Simulation summary

compound & space group & case & functional & remark & volume [Å³/atom] & experimental value \\
\hline
pyrite-type silica & Pa$\bar{3}$, No. 205 & - & r2SCAN meta-GGA & - & 7.3 & SiO2 (P3221): volume 12.57 Å³/atom (diffraction) \\
indium & R$\bar{3}$m, No. 166 & - & DFT (PBEsol) & - & 25.6 & In (I4/mmm): volume 25.49 Å³/atom (diffraction) \\
ordered Cd$_{0.8}$Hg$_{0.2}$S & R3m, No. 160 & P = 8 GPa & Stillinger-Weber (force field) & - & 22.3 & - \\
ordered Si$_{0.375}$Ge$_{0.625}$ & R3m, No. 160 & - & GFN1-xTB (tight binding) & - & 23.3 & - \\
ordered Cd$_{0.75}$Zn$_{0.25}$Te & Pmm2, No. 25 & - & PET-MAD-S 1.6 (machine-learned potential) & - & 33.4 & - \\
Mg-Ir-Ga compound MgIr$_2$Ga & P4/mmm, No. 123 & -0.75% (100) biaxial strain & r2SCAN meta-GGA & - & 13.9 & - \\
Cs$_5$H$_4$F & R$\bar{3}$m, No. 166 & - & OFR2 & - & 29.6 & - \\
anatase (titanium dioxide) & - & uniaxially strained by +0.8% along [001] & DFT (PBEsol) & - & 11.3 & unstrained TiO2 (I41/amd): volume 11.17 Å³/atom (diffraction) \\
AlBAs2 & P-4m2 & +1.5% biaxial strain in the (001) plane & r2SCAN meta-GGA & - & 18.4 & - \\
YScO2S & P4mm & - & r2SCAN meta-GGA & - & 17.0 & - \\
KLiCu2Br4 & I222 & -0.5% uniaxial strain along [010] & CHGNet 0.3.0 (machine-learned potential) & - & 28.2 & - \\
Ti-Nb-Mo compound TiNbMo$_3$ & R3m, No. 160 & - & vdW-DF-cx & - & 15.8 & - \\
Rb$_2$ZrCl$_2$I$_4$ & C2/m, No. 12 & +1% (001) biaxial strain & PET-OMAD-S (machine-learned potential) & - & 37.2 & - \\
wolframite-type nickel molybdate & - & +2% (010) biaxial strain & MACE-MPA-0 (machine-learned potential) & not the ground state & 11.4 & - \\
Cs$_2$GeP$_2$ & Ibam, No. 72 & -1.2% (100) biaxial strain & HSEsol+SOC & - & 32.7 & - \\
lutetium cobalt boride LuCo$_3$B$_2$ & P6/mmm, No. 191 & - & DFT (PBEsol) & - & 10.3 & volume 10.77 Å³/atom (diffraction) \\
CdB & R-3m & - & DFT (PBEsol) & - & 13.3 & - \\
potassium lead bismuth antimonide K$_4$Pb$_2$Bi$_3$Sb & Cm, No. 8 & - & vdW-DF2 & - & 46.7 & - \\
Mg-Y-Ag-Cu compound MgYAgCu & F$\bar{4}$3m, No. 216 & - & DFT-LDA & - & 18.3 & - \\
ordered Mg$_{0.5}$Hg$_{0.5}$Se & P3m1, No. 156 & - & r2SCAN meta-GGA & - & 27.9 & - \\
Ti-Ag compound Ti$_3$Ag & Pm$\bar{3}$n, No. 223 & - & r2SCAN+SOC & - & 16.7 & Ti3Ag (P4/mmm): volume 17.31 Å³/atom (diffraction) \\
molybdenum silicide Mo$_2$Si & P$\bar{3}$m1, No. 164 & - & vdW-DF2 & - & 15.8 & - \\
Sc$_2$CF$_2$ & P$\bar{3}$m1, No. 164 & - & HISS+SOC & - & 13.1 & - \\
Cs$_2$Cd$_2$SSe$_2$ & C2/m, No. 12 & - & DFT (PBEsol) & - & 32.5 & - \\
KNa$_2$TlBr$_3$Cl & Pm, No. 6 & - & HSE06 hybrid DFT & - & 31.0 & - \\
chalcopyrite magnesium silicon arsenide & I$\bar{4}$2d, No. 122 & - & TM & - & 23.1 & - \\
La3CoSn & Pm-3m & -0.8% biaxial strain in the (111) plane & OFR2 & - & 28.3 & - \\
LiSrP & P-6m2 & +1.2% biaxial strain in the (11-20) plane & SG4 & - & 22.3 & - \\
cobalt aluminum silicide Co$_4$Al$_5$Si$_3$ & P$\bar{4}$3m, No. 215 & - & PET-OMAD-S (machine-learned potential) & - & 13.8 & - \\
MgGeP$_2$O$_8$ & C2/m, No. 12 & - & PET-OMAD-S (machine-learned potential) & - & 10.6 & - \\
BaSrNiGa & R3m & at 2 GPa & HSE06 hybrid DFT & - & 31.7 & - \\
ordered MgSe$_{0.8}$Te$_{0.2}$ & R3m, No. 160 & - & r2SCAN meta-GGA & - & 27.7 & - \\